Simulation summary

## perovskite strontium germanate, at 10 GPa
hybrid DFT (HSE06) results
calculated band gap: 2.73 eV
measured: SrGeO3 (cubic perovskite, Pm-3m) at ambient pressure: band gap = 2.8 eV

## rhombohedral GaAlN₂ (R3m, No. 160), at 6 GPa
DFT (r2SCAN) results
calculated band gap: 3.40 eV

## monoclinic Ba₂SrZn₃O₆ (C2, No. 5)
HISS results
calculated band gap: 4.73 eV

## WCo2B4 (Immm)
hybrid DFT (HSE06) results
calculated band gap: 0.00 eV

## tetragonal AgCuZnGeSe₄ (I4̄, No. 82)
r²SCANh results
calculated band gap: 0.93 eV

## monoclinic KSePTe (Cc, No. 9)
M06 results
calculated band gap: 2.45 eV

## orthorhombic Cs₂HgClBr₃ (Immm, No. 71), under biaxial strain of -0.5% in the (100) plane
DD-r²SCANH results
calculated band gap: 3.37 eV

## rhombohedral CaPbSSe (R3m, No. 160)
ωB97X results
calculated band gap: 6.29 eV

## InAsO3 (R3m)
DFT (LDA) results
calculated band gap: 2.47 eV

## orthorhombic VW₂C₂N (Amm2, No. 38), lattice fixed to that of NbW₂C₂N
hybrid DFT (HSE06) results
calculated band gap: 0.00 eV

## tetragonal FeRh₃AlGa (I4/mmm, No. 139)
DFT-PBEsol results
calculated band gap: 0.00 eV

## hexagonal Sc₂TeSe (P6̄m2, No. 187), +3% uniaxial deformation along [0001]
hybrid DFT (HSE06) results
calculated band gap: 0.00 eV